Computed values

With optB86b-vdW, we obtain for BaSn2N2 (No. 166) an average volume per atom of 19.8 A^3/atom.
Calculations on ordered Ba1.5Ca0.5Mg (No. 123) with hybrid DFT (HSE06) yield an average volume per atom of 46.6 A^3/atom.
With hybrid DFT (HSE06), we obtain for Hf5BN4 (No. 87) (at 1.5 gigapascals) an average volume per atom of 12.0 A^3/atom.
Calculations on ordered AlP0.5As0.5 (No. 156) ((0001)-plane biaxial strain: +1.2%) with GFN1-xTB (tight binding) yield an average volume per atom of 21.8 A^3/atom.
With DFT (r2SCAN), we obtain for RbInW2O8 (No. 164) an average volume per atom of 18.9 A^3/atom. Experiment gives it a volume of 18.70 Å³/atom (diffraction).
With r2SCAN+SOC, we obtain for Ca2Ir2Ag (No. 71) an average volume per atom of 21.4 A^3/atom.
Calculations on WRu2Ni (P4/mmm) (+2% uniaxial strain along [001]) with optB86b-vdW yield an average volume per atom of 13.4 A^3/atom.
Calculations on HfZnIn2 (No. 123) with PET-OMAD-S (machine-learned potential) yield an average volume per atom of 19.3 A^3/atom.